SnPd5 (Cmmm), neutral palladium-site vacancy (VPd) (site 3 of 3), 36-site supercell, μ_Pd at the Pd-rich limit; r²SCAN; defect formation energy: 1.18 eV
AuNiPd2 (R-3m), (11-20) surface plane, 6.9 Å thick film; r²SCAN; calculated bandgap energy: 0.00 eV
LaCrO4 (P21/c); PBEsol+DMFT; largest screened d-shell local moment in the paramagnetic phase: 1.043 Bohr magnetons; max. d-shell μ_inst: 1.823 Bohr magnetons
ordered Mg0.625Cd0.375S (P-4), copper atom occupying a cadmium lattice site (CuCd) (site 1 of 2), 1 of 6 replaced; MACE-MPA-0 (machine-learned potential); substitution energy E_sub: 1.17 eV
Zn2HgS2Se (R3m), (11-20) surface plane, 3.9 Å thick film; vdW-DF3-opt1; calculated bandgap energy: 2.18 eV
AgSrSbSe3 (P2_1/m); MS1; electron effective mass m*: 0.26 m_0
Sn6Ge5Si (P3m1), gallium atom occupying a germanium lattice site (GaGe) (site 2 of 5), 1 of 15 replaced; optPBE-vdW (remark: doubtful: it includes the strain energy of another functional's geometry); substitution energy E_sub: -0.44 eV
MnV2O4 (I41/amd); PBEsol+U (remark: not the ground state; doubtful: the cells may differ in a second way, such as a distortion that only some of them made, so their differences needn't come from the stated change); N(E) within ~0.4 eV of EF: 0.485 states/eV per atom
HgCd2S2Se (Cmc2_1); LDA; volume per atom: 24.8 Å^3/atom
Mg2ZnTe3 (Cc), (010) surface, 6.7 Å film; HSE06; E_surf: 0.32 J m-2
Cu4Y3Si2 (C2/m), (001) surface plane, 7.7 Å thick film; LDA; work function φ: 3.97 eV
ZrTi2Pd5 (Imm2); r²SCAN; N(E) within ~0.4 eV of EF: 0.656 states/eV per atom
Ga3As2Sb (R3); PBEsol; calculated energy gap between occupied and unoccupied states: 0.000 eV
D024 ZrPd3 (P63/mmc); optB88-vdW (remark: doubtful: it includes the strain energy of another functional's geometry); heat of formation: -0.82 eV atom⁻¹; vs lab value: formation enthalpy = -338 kJ/mol
Al4RuOs (Pmc2_1); r²SCAN; calculated bandgap energy: 0.00 eV
Al2Ga2As3Sb (Cm), neutral antimony-site vacancy (VSb) (site 1 of 2), 48-atom cell, chemical potentials of the pure elements; HSE06 (remark: doubtful: it includes the strain energy of another functional's geometry); defect formation energy: 2.99 eV
Au2Cs3Br (P4/mmm), (101) surface plane, 8.0 Å thick film; WC; ionization potential (IP): 3.13 eV
Mg2SrH6 (P4/mmm), neutral hydrogen-site vacancy (VH) (site 3 of 3), 72 atoms per supercell; PBEsol; net spin magnetic moment per cell: 1 Bohr magnetons; largest atomic spin magnetic moment: 0.026 Bohr magnetons
Pd2Si5GeP4 (P1); HISS; calculated bandgap energy: 0.59 eV
Bi2Sr2KCs (P4mm); HSE06; volume per atom: 48.7 Å^3/atom
AlCuCoIr, slab model of the (110) surface, thickness ≈ 8 Å, Ru substituted for the outermost Al; PBEsol; calculated bandgap energy: 0.00 eV
AuPd7 (Fm-3m), lithium atom occupying a palladium lattice site (LiPd) (next to 2 Au and 10 Pd), 1 of 28 replaced; PBEsol; lattice constant a: 7.793 Å; avg. dopant–NN distance (12 neighbors): 2.727 Å; relative change in volume per atom: -0.508 %
ferroelectric LiTaO3 (R3c), Sc substituting for Li, 1 in 8; optB88-vdW; net spin magnetic moment per cell: 0.001 Bohr magnetons; largest atomic spin magnetic moment: 0.000 Bohr magnetons
Ti2Si (P6_3/mmc), (10-10) surface plane, 7.6 Å thick film; HSEsol (remark: doubtful: it includes the strain energy of another functional's geometry); E_surf: 2.79 J m-2